Computed values

With DFT-PBEsol, we obtain for IrPtCuAl3 [#47] an enthalpy of formation of -0.41 eV/atom. In the lab, SrO (phase not stated) shows a smallest direct gap of 5.79 eV (2 K, at X). With GW (G0W0 from PBE), we obtain for zinc blende strontium monoxide a theoretical direct gap Eg,dir of 4.941 eV. Calculations on CaZn2 [P6/mmm] (+1% biaxial strain in the (0001) plane) with DFT-r2SCAN yield a density of states within about 0.2 eV of the Fermi energy of 0.608 states/eV per atom, a mean Fermi velocity ⟨vF⟩ of 6.145 10⁵ m/s and an avg. in-plane stress (+ = tension) of 0.377 GPa. With HSE06@PBE, we obtain for ordered Ge0.5Si0.5O2 [#65] (sheared by +1.5% between the [001] and [010] axes) a theoretical direct gap Eg,dir of 4.627 eV. Calculations on γ-copper monobromide [#216] ([111] axis strained by +2%, remaining dimensions unchanged) with DFT-PBEsol yield a mean nearest-neighbour (NN) spacing of 2.431 Å, a shortest Br nearest-neighbour distance of 2.431 Å and a distance from bromine to the furthest atom in its first coordination sphere of 2.435 Å. In the lab, CaPd2Ge2 (I4/mmm) shows a = 4.322, c = 9.967 Å (ThCr2Si2-type tetragonal, 300 K, powder XRD). Calculations on CaPd2Ge2 [#139] with DFT-PBE yield a crystallographic density Dx of 6.852 g/cc, a mean nearest-neighbour (NN) spacing of 2.686 Å, a lattice parameter a of 4.351 Å, a unit-cell parameter c of 10.19 Å and an avg. NN distance at the Ge site (5 neighbors) of 2.527 Å. With LAK, we obtain for full-Heusler TiNi2In a V/N of 14.7 Å³ per atom. Calculations on MgCdSSe [#25] with DFT-PBE yield a theoretical electronic band gap of 1.57 eV. Calculations on TaPtSe4 [#10] (at 1 gigapascals) with PBE+D3(BJ) yield a theoretical electronic band gap of 0.00 eV. Calculations on Mn5Fe5B4Si2 [#8] (ε_biax = -3% in the (001) plane) with PET-OMat-S (machine-learned potential) yield a total energy per atom referenced to zero strain of 21.65 meV atom⁻¹ and an avg. in-plane stress (+ = tension) of -11.95 GPa. Calculations on Mg8S4Te3Se [#156] with PET-OMat-S (machine-learned potential) yield a V/N of 27.4 Å³ per atom. With DFT-PBE, we obtain for LaNiBN [P4/nmm] (+2.4% biaxial strain in the (110) plane) a density of states within about 0.2 eV of the Fermi energy of 0.452 states/eV per atom. Calculations on In2Al3N2As3 [#160] with DFT-r2SCAN yield a V/N of 19.5 Å³ per atom. Measurements on unstrained NiSi (Pnma) find a band gap of 0 eV (metallic, no gap). Calculations on B20 nickel monosilicide (ε_biax = +0.8% in the (001) plane) with DFT (LDA) yield a theoretical electronic band gap of 0.00 eV. Experiment gives LaNi4B (P6/mmm) a = 5.122, c = 6.99 Å (298 K). With DFT-PBE, we obtain for LaNi4B [P6/mmm] a lattice parameter a of 5.089 Å and a unit-cell parameter c of 6.998 Å. Calculations on ordered Ge0.25Si0.75 [#8] (ε_biax = -1% in the (001) plane) with GFN1-xTB (tight binding) yield a V/N of 22.2 Å³ per atom. With DFT-PBEsol, we obtain for a sheet of HfSeO a mean nearest-neighbour (NN) spacing of 2.293 Å, an out-of-plane distance between the outermost atoms of 2.534 Å, a lattice parameter a of 3.414 Å and an avg. NN distance at the O site (3 neighbors) of 2.126 Å. With TPSS, we obtain for TlGeI3 [#63] a theoretical electronic band gap of 1.74 eV. With DFT-PBE, we obtain for GeSiCSn [#25] a V/N of 18.5 Å³ per atom. Calculations on EuSrO2 [#10] with DFT-r2SCAN yield a V/N of 16.7 Å³ per atom. With DFT-PBEsol, we obtain for In2GaP3 [Imm2] an enthalpy of formation of -0.26 eV/atom. Calculations on Hg2AsCl [P3m1] (on the lattice of Cd2AsCl) with HSEsol yield a theoretical electronic band gap of 0.00 eV. In experiments on unstrained SmOCl (P4/nmm), the volume is 17.76 Å³/atom (diffraction). With PET-OMat-S (machine-learned potential), we obtain for SmOCl [P4/nmm] (+1.6% biaxial strain in the (110) plane) a V/N of 18.6 Å³ per atom. With rev-vdW-DF2, we obtain for MgGeSi2O6 [#146] a hole effective mass mh* harmonically averaged over directions of 1.276 m₀. With DFT-PBE, we obtain for Li2AgP [#63] a V/N of 16.9 Å³ per atom. Calculations on ordered Zr0.125Ti0.875N [#10] (uniaxially strained by +1.2% along [001]) with DFT-PBEsol yield a distance from nitrogen to the furthest atom in its first coordination sphere of 2.210 Å and an avg. transverse strain εT of -0.316 %. Experimentally, KNiF3 (Pm-3m) has a highest zone-centre phonon of 447.5 cm⁻¹ (infrared reflectivity fit). With MACE-MPA-0 (machine-learned potential), we obtain for cubic perovskite KNiF3 [Pm-3m] (remark: not the ground state; without LO-TO splitting) a top zone-centre optical mode of 397 1/cm. With DFT-PBEsol, we obtain for ScInGa2N4 [#6] (uniaxially strained by +1.5% along [100]) a theoretical direct gap Eg,dir of 1.365 eV. With DFT-PBE, we obtain for NiCoIn [#194] (at 8 gigapascals) (remark: doubtful) a magnetization M of 0.25 μ_B/atom. With DFT-PBE, we obtain for Ba2SrHf3O9 [P4/mmm] (remark: doubtful) a frequency of the lowest Γ-point optical mode (negative values denote imaginary frequencies) of 11.41 1/cm. Calculations on SrHg2Si2 [#44] (ε_biax = -1.2% in the (001) plane) with DFT-PBEsol yield a theoretical electronic band gap of 0.00 eV. Calculations on Cd3ZnTe2Se2 [#6] with HSE06@PBE yield a theoretical electronic band gap of 1.17 eV.